Computed values

SnLi2GeS4 (Cm, no. 8), Si incorporated on the Ge sublattice, substitution level 1/4 by r²SCAN -> substitution energy E_sub -1.1 eV
NiCo3 (R-3m, no. 166) by SevenNet-l3i5 (machine-learned potential) -> Hill-averaged shear modulus G_H 84.50 GPa, E_VRH 216.8 GPa, elastic stiffness coefficient c11 335.3 GPa, elastic stiffness coefficient c12 125.0 GPa, elastic stiffness coefficient c13 67.37 GPa, elastic stiffness coefficient c33 312.4 GPa
Al4GaN5(001) surface (Immm, no. 71), film 14.4 angstroms in thickness by HISS (remark: doubtful: it includes the strain energy of another functional's geometry) -> surface energy per unit area 3.6 J/m^2
InCo2U2 (P4/mbm, no. 127) by r²SCAN -> electronic density of states near the Fermi level (within about 0.4 eV) 1.913 states/eV per atom
VMnKF6(11-20) surface (P312, no. 149), film 10.9 angstroms in thickness by HSE06 -> E_vac − E_CBM 3.4 eV
double perovskite AlLiK2H6, Na incorporated on the K sublattice, substitution level 1/8 by PET-MAD-S 1.6 (machine-learned potential) -> substitution energy E_sub 0.4 eV
Sn2CaS3(110) surface (I4/mmm, no. 139), film 11.4 angstroms in thickness by rev-vdW-DF2 -> E_vac − E_CBM 3.1 eV
CdCuCsSe2 (C2/m, no. 12), neutral Cs monovacancy, 30-atom host supercell, chemical potentials taken from the elemental phases by HSE06 (remark: doubtful: it includes the strain energy of another functional's geometry) -> E_f 3.7 eV
Ni3Mo4 (Cmmm, no. 65), Fe incorporated on the Mo sublattice (15-fold site), substitution level 1/16 by HSE06 -> spin polarization ratio near the Fermi energy 7.24 %, net magnetic moment of the simulation cell (spin only) 12.36 Bohr magnetons, largest local magnetic moment (spin contribution) 3.431 Bohr magnetons
Al7Sr2Si (P-4m2, no. 115) by LDA -> electronic density of states near the Fermi level (within about 0.4 eV) 0.321 states/eV per atom
Ti2ZrHfMg4O12 (R3, no. 146) by N12 -> volume 11 Å3/atom
MoAu2 (Cmcm) by WC -> electronic density of states near the Fermi level (within about 0.4 eV) 0.839 states/eV per atom
AgBa2LiP2(11-20) surface (P-6m2, no. 187), film 8.9 angstroms in thickness by N12 -> E_vac − E_CBM 2.0 eV
zirconium(IV) selenide (R-3m, no. 166), two-dimensional structure, 3L by rVV10 -> VBM depth below vacuum 5.7 eV [expt.: ZrSe2 (P-3m1): ionisation energy = 6.12 eV (single crystal, (001) face, photoemission)]
Pt5Al3 (Pbam), Ag substituting for Pt (next to 5 Al and 7 Pt), 1 in 20 by PBEsol -> substitution energy E_sub 1.2 eV
Ga2GeTe (I-42d), (110) surface, 12.6 Å film by WC (remark: doubtful: it includes the strain energy of another functional's geometry) -> surface energy per unit area 0.6 J/m^2